formula	symmetry	case	method	remark	average volume per atom [A^3/atom]	measured
Mg2Cd2S3Te	Cmmm	-	DFT-r2SCAN	-	21.3	-
trigonal PtS₃Se₃Sn₂	P3m1, #156	[0001] axis strained uniaxially by +2.4%	HSE06+D3(BJ)	-	21.9	-
In2O3	C2/m	-	AM05	-	12.6	In2O3 (R-3c): volume = 12.61 Å³/atom (diffraction)
tetragonal GeMn₄Sn₃Sr₄	I4mm, #107	-	HSEsol	not the ground state; doubtful	27.3	-
tetragonal CNRuTi	I-4m2, #119	-	vdW-DF3-opt1	-	9.7	-
tetragonal GeTa	I4₁md, #109	-	DFT-r2SCAN	-	17.8	-
hexagonal Ba₂Ga₃Si	P6/mmm, #191	under biaxial strain of -2% in the (11-20) plane	HISS	-	26.8	-
rhombohedral ClFIY	R3m, #160	-	SevenNet-l3i5+D3(BJ) (machine-learned potential)	-	24.5	-